Task: estimate the r2SCAN+rVV10 result for rock-salt indium mononitride (space group Fm-3m, no. 225).
Answer: volume 12.5 Å³ per atom
When InN (P63mc) is measured, the volume is 15.39 Å³/atom (diffraction).

Q: What does r2SCAN give for silicon(IV) oxide (SiO<sub>2</sub>) (space group Ima2, no. 46) (+1.5% equibiaxial strain in (100))?
A: The volume is 18.1 Å³ per atom.
Experimentally, unstrained SiO2 (P3121) has a volume of 12.56 Å³/atom (diffraction).

Q: What does PET-MAD-S 1.6 (machine-learned potential) give for LiMg (space group R-3m, no. 166)?
A: The volume is 21.0 Å³ per atom.

Task: estimate the PET-OMAD-S (machine-learned potential) result for defect chalcopyrite cadmium indium selenide (space group I-4, no. 82) (+2.4% equibiaxial strain in (100)).
Answer: volume 28.7 Å³ per atom

Task: estimate the PBEsol result for Ga<sub>4</sub>PAs<sub>3</sub> (space group P3m1, no. 156).
Answer: volume 22.0 Å³ per atom

Task: estimate the RPBE result for Ti<sub>4</sub>Co<sub>7</sub>Ge<sub>6</sub> (space group Im-3m, no. 229) (uniaxial [111] strain of +2%).
Answer: volume 13.7 Å³ per atom

Task: estimate the rev-vdW-DF2 result for TaMo2ReS8 (space group P2/m, #10).
Answer: volume 17.8 Å³ per atom

Q: What does PBEsol give for Ga<sub>2</sub>Al<sub>2</sub>GeO<sub>8</sub> (space group C2/m, no. 12) (uniaxial [001] strain of +1%)?
A: The volume is 10.3 Å³ per atom.

Q: What does revPBE+D3(BJ) give for Cs<sub>2</sub>LiAsBr<sub>6</sub> (space group P4/mmm, no. 123)?
A: The volume is 32.3 Å³ per atom.

Task: estimate the PBEsol result for thortveitite-type indium pyrosilicate (+1% equibiaxial strain in (001)).
Answer: volume 12.2 Å³ per atom
Measurements on unstrained In2Si2O7 (C2/m) find a volume of 11.89 Å³/atom (300 K, diffraction).

Q: What does PBE give for PdNi<sub>3</sub> (space group P4/mmm, no. 123) (uniaxial [110] strain of -2.4%)?
A: The volume is 12.0 Å³ per atom.

Task: estimate the PBEsol result for SnSi4CGe4 (space group Cm).
Answer: volume 19.7 Å³ per atom

Q: What does PET-MAD-S 1.6 (machine-learned potential) give for inverse perovskite Sc<sub>3</sub>InC?
A: The volume is 18.7 Å³ per atom.

Q: What does PBE+D3(BJ) give for ZrSnSe<sub>4</sub> (space group P2/m, no. 10) (under 4 GPa pressure)?
A: The volume is 23.1 Å³ per atom.

Q: What does PET-MAD-S 1.6 (machine-learned potential) give for Li2GeWO6 (space group P4/m)?
A: The volume is 10.1 Å³ per atom.

Q: What does PBE give for dicesium sulfide (Cs<sub>2</sub>S) (space group P6<sub>3</sub>/mmc, no. 194)?
A: The volume is 40.0 Å³ per atom.
In experiments on Cs2S (Pnma), the volume is 39.93 Å³/atom (diffraction).